Calculated properties

Calculations on HfSn3O8 (Pmmm) (at 4.5 GPa) with PBEsol yield a maximum distance from O to its first-shell neighbors of 2.197 angstrom and a ΔV/V0 of -1.897 %.
Calculations on MgAl4ZrN6 (Cm) with PET-OMAD-S (machine-learned potential) (remark: without LO-TO splitting) yield a highest Γ-point phonon frequency of 742 1/cm.
With PBEsol, we obtain for RuCoNiSi6 (P3m1) ((10-10) plane strained biaxially by +1.5%, remaining dimensions unchanged) an average DOS within approximately ±0.2 eV of the Fermi level of 0.387 states/eV per atom, an energy difference ΔE with respect to the unstrained lattice of 6.840 meV/atom and a mean in-plane stress σ∥ (positive = tensile) of 5.300 GPa.
Calculations on ordered SrZr0.5Ti0.5O3 (I4/m) (uniaxial strain ∥ [110]: -2.25%) with PBEsol (remark: doubtful) yield a conduction-band effective mass of 0.80 mₑ.
Calculations on cubic AlP with SevenNet-l3i5 (machine-learned potential) yield a volume of 20.8 A^3/atom.
Calculations on MgAl2TiO6 (P4/mmm) with PBEsol yield a mh* (harmonic average over directions) of 0.684 mₑ.
With vdW-DF-cx, we obtain for β-CdIn2Se4 (I-4) a K0 of 36 GPa.
Calculations on MoSi2-type TaNi2 (ε_biax = +1.5% in the (100) plane) with EAM (force field) yield an energy difference ΔE with respect to the unstrained lattice of -0.782 meV/atom and a mean in-plane stress σ∥ (positive = tensile) of -0.492 GPa.
With MACE-MPA-0+D3(BJ) (machine-learned potential), we obtain for CuAlTi2O6 (R3) a volume of 9.9 A^3/atom.
Calculations on clinopyroxene MgGeO3 (C2/c) with HSE06@PBE yield a computed electronic band gap of 4.52 eV. In experiments on MgGeO3 (Pbca), the optical gap is 5.68 eV (polycrystal, 295 K, diffuse reflectance).
Calculations on CaHgBi (F-43m) with PET-MAD-S 1.6 (machine-learned potential) (remark: without LO-TO splitting) yield a highest Γ-point phonon frequency of 133 1/cm.
With RPBE, we obtain for Na3OI (Pm-3m) (+1.2% biaxial strain in the (001) plane) a volume of 23.0 A^3/atom.